{"compound": "C6H2Br2N2O", "space_group": "P212121", "method": "r2SCAN+D3(BJ)", "atomic volume [Å^3/atom]": 14.0, "measured": "volume 13.87 Å³/atom (200 K, diffraction)"}